First-principles data

tetragonal xenon tetrafluoride (XeF4) in I4/m, pressurized to 2 GPa; PBEsol+D3(BJ); volume 14.2 Å³ per atom
hexagonal strontium nickelate in P63/mmc, (11-20) biaxial strain, ε = +2.4%; r2SCAN+SOC; volume 12.3 Å³ per atom
trigonal LuBaP2O8 in P-3m1, (0001) biaxial strain, ε = -2%; r2SCAN+D4; volume 15.2 Å³ per atom
Ti2HfZrRh12 in I4/mmm; PET-OMat-S (machine-learned potential); volume 14.8 Å³ per atom
CaLi in Pm-3m; LDA; volume 28.8 Å³ per atom
Ir8Ag in I4/mmm; SevenNet-0 (machine-learned potential) (remark: doubtful: it relaxed to a cell whose proportions differ from the given one's by over 8%); volume 15.0 Å³ per atom
rhombohedral ordered Al0.5Ga0.5 in R-3m; r2SCAN; volume 16.6 Å³ per atom
antiperovskite Sr3GeO in Pnma, pressurized to 2 GPa; PBEsol; volume 24.3 Å³ per atom [measured: Sr3GeO (Pnma) at ambient pressure: volume = 25.73 Å³/atom (diffraction)]
orthorhombic lutetium tantalate (LuTaO4) in Cmc21; PET-MAD-S 1.6+D3(BJ) (machine-learned potential); volume 12.7 Å³ per atom [measured: LuTaO4 (P2/c): volume = 11.92 Å³/atom (diffraction)]
GdRhGa in Cmcm; PET-OMat-S (machine-learned potential); volume 19.8 Å³ per atom
monoclinic Pb2S3 in P21/c, pressurized to 0.5 GPa; PBEsol; volume 24.6 Å³ per atom
rhombohedral Pb4GeTe5 in R-3m; PET-OMat-S (machine-learned potential); volume 33.7 Å³ per atom
tetragonal PbRhIrSc3 in P4mm; PET-OMat-S (machine-learned potential); volume 19.6 Å³ per atom
trigonal Zr3TiC2In2 in P3m1; HISS+SOC; volume 17.3 Å³ per atom
cubic Cu5Ti in F-43m, under uniaxial strain of +1.5% in the [110] direction; HSE06; volume 12.9 Å³ per atom
rhombohedral Zn6S5Te in R3; PBEsol; volume 20.5 Å³ per atom
ZrNb2Ti3Ge2Si in Amm2, -2.4% biaxial strain in the (010) plane; r2SCAN; volume 16.2 Å³ per atom
orthorhombic Ga2Ti5HfO2 in Amm2; r2SCAN; volume 13.9 Å³ per atom
monoclinic MgSr2Br6 in C2/m; rev-vdW-DF2; volume 29.4 Å³ per atom
LaYO2Te in I4mm, -1.6% biaxial strain in the (001) plane; r2SCAN; volume 20.4 Å³ per atom
Cu2In3Sn in Cmmm; PET-OMAD-S (machine-learned potential); volume 20.6 Å³ per atom
YRu2Zn3 in P6/mmm; HSE06; volume 16.5 Å³ per atom
MgZn2O3 in P3m1, +2.4% uniaxial strain along [11-20]; r2SCAN+D3(BJ); volume 11.7 Å³ per atom
monoclinic ordered Al0.5In0.5N in P21/m; rev-vdW-DF2; volume 16.4 Å³ per atom